Computed values

crystal & space group & functional & V/N [Å^3/atom] & experiment \\
\hline
CaLa2Mg & P4/mmm & r2SCAN & 36.2 & - \\
UNpO4 & R-3m & r2SCAN+U & 13.6 & - \\
P3 Ru5 Sc2 & Cmc2_1 & r2SCAN & 14.2 & - \\
Nb5W4Fe & P4/mmm & r2SCAN & 16.4 & - \\
CaNiZn & Imma & r2SCAN & 17.1 & - \\
LaFeNiP2 & I-4m2 & r2SCAN & 16.5 & - \\
Al4 Nb5 & P6_3/mcm & r2SCAN & 16.9 & - \\
NiIn3 & Pnma & r2SCAN & 20.0 & - \\
Co1 F8 Li1 Na4 & Cmmm & r2SCAN+U & 13.3 & - \\
SrHPO3·H2O & P21/c & r2SCAN+rVV10 & 11.2 & volume 11.58 Å³/atom (diffraction) \\
Cl8 Fe2 In1 & Cm & r2SCAN+U+rVV10 & 26.3 & - \\
S4 Sr1 Tm2 & Pnma & r2SCAN & 23.8 & - \\
Ba1 Mg1 Pd2 & R-3m & r2SCAN & 25.2 & - \\
Al1 Mn5 Rh6 & Immm & r2SCAN & 13.9 & - \\
Ga4 Mg4 Sr5 & I4/m & r2SCAN & 29.0 & - \\
F1 In1 Te1 & P2_1/m & r2SCAN+rVV10 & 24.9 & - \\
Ge2 Sn1 Te3 & Immm & r2SCAN+rVV10 & 28.1 & - \\
K3Er3ZrSe8 & R-3m & r2SCAN+rVV10 & 29.0 & - \\
Se3 Si1 Te3 Y8 & R-3m & r2SCAN+rVV10 & 27.5 & - \\
Li1 S1 Se1 Y1 & R3m & r2SCAN & 21.8 & - \\
Bi1 Co1 Hf3 & P2_1/m & r2SCAN & 20.8 & - \\
I4 Na1 Sb1 & C2/m & r2SCAN+rVV10 & 38.7 & - \\
Bi2 Ca1 O4 & R3m & r2SCAN & 17.3 & - \\
C14H7NaO8 & P-1 & r2SCAN+rVV10 & 9.5 & - \\